Calculated properties

## Na<sub>2</sub>BeSnP<sub>2</sub> (sodium beryllium tin phosphide) [P3m1, No. 156]
r2SCAN results
atomic volume: 21.3 Å³/atom

## Rh<sub>7</sub>Ag intermetallic [Fm-3m, No. 225]
GFN1-xTB (tight binding) results
atomic volume: 14.8 Å³/atom

## Ti<sub>5</sub>Al intermetallic [Cmmm, No. 65]
r2SCAN results
atomic volume: 16.9 Å³/atom

## C4H7I2NS2 [Cc], at 10 GPa
r2SCAN+D3(BJ) results
atomic volume: 10.8 Å³/atom
expt.: C4H7I2NS2 (Cc) at ambient pressure: volume = 15.58 Å³/atom (293 K, diffraction)

## aluminium monoselenide (AlSe) [I4/mmm, No. 139]
PET-OMat-S (machine-learned potential) results
atomic volume: 20.4 Å³/atom

## BaAgAuSiTe<sub>3</sub>Se [P1, No. 1]
PBEsol results
atomic volume: 29.5 Å³/atom

## MgCu<sub>3</sub>S<sub>2</sub>Se<sub>2</sub> [R3m, No. 160]
MACE-MPA-0 (machine-learned potential) results
atomic volume: 20.8 Å³/atom

## UPtIn intermetallic [P-62m, No. 189]
LDA results
atomic volume: 20.4 Å³/atom

## NaLaZr<sub>2</sub>O<sub>6</sub> (sodium lanthanum zirconium oxide) [P4/mmm, No. 123]
MACE-MPA-0 (machine-learned potential) results
atomic volume: 14.4 Å³/atom

## PbCdSe<sub>2</sub> (lead cadmium selenide) [Pmc2<sub>1</sub>, No. 26]
MACE-MPA-0 (machine-learned potential) results
atomic volume: 34.4 Å³/atom

## ZnAs<sub>2</sub>F<sub>12</sub> [P-1, No. 2]
PET-MAD-S 1.6+D3(BJ) (machine-learned potential) results
atomic volume: 11.9 Å³/atom

## Ti4WCu3 [P4/mmm]
CHGNet 0.3.0 (machine-learned potential) results
atomic volume: 14.8 Å³/atom

## W<sub>3</sub>MoGe<sub>2</sub>Si<sub>6</sub> [Pm, No. 6], ε_[010] = +1%, uniaxial
MACE-MPA-0 (machine-learned potential) results
atomic volume: 14.0 Å³/atom

## Sc<sub>2</sub>CuGa<sub>3</sub> intermetallic [P3m1, No. 156]
AM05 results
atomic volume: 16.8 Å³/atom

## ordered Mo<sub>2.5</sub>W<sub>0.5</sub>Ru<sub>2</sub> [P4/mmm, No. 123]
PBEsol results
atomic volume: 14.8 Å³/atom

## triclinic disilver dimolybdate, +1% (100) biaxial strain
PBEsol results
atomic volume: 13.5 Å³/atom
expt.: unstrained Ag2Mo2O7 (P-1): volume = 13.37 Å³/atom (diffraction)

## Sc<sub>2</sub>RuPd intermetallic [Fm-3m, No. 225]
PBEsol results
atomic volume: 16.5 Å³/atom

## TiAg<sub>2</sub>Al<sub>5</sub> intermetallic [I4/mmm, No. 139]
HSE06 results
atomic volume: 16.2 Å³/atom

## bismuth oxyselenide (Bi<sub>2</sub>O<sub>2</sub>Se) [I4/mmm, No. 139], ε_[100] = +0.75%, uniaxial
LDA results
atomic volume: 18.2 Å³/atom
expt.: unstrained Bi2O2Se (I4/mmm): volume = 18.49 Å³/atom (diffraction)

## TiPtSe4 [P2/m]
rev-vdW-DF2 results
atomic volume: 21.6 Å³/atom

## ScAl<sub>3</sub>BN<sub>5</sub> [R3m, No. 160]
PET-OMAD-S (machine-learned potential) results
atomic volume: 10.3 Å³/atom

## NiPtAg4Cu10 [Pm], -3% uniaxial strain along [001]
r2SCAN results
atomic volume: 13.1 Å³/atom

## WC-type niobium mononitride
PET-MAD-S 1.6 (machine-learned potential) results
atomic volume: 11.0 Å³/atom
expt.: volume = 10.44 Å³/atom (diffraction)

## 2H-tungsten telluride, ε_[11-20] = -1.5%, uniaxial
r2SCAN+rVV10 results
atomic volume: 25.6 Å³/atom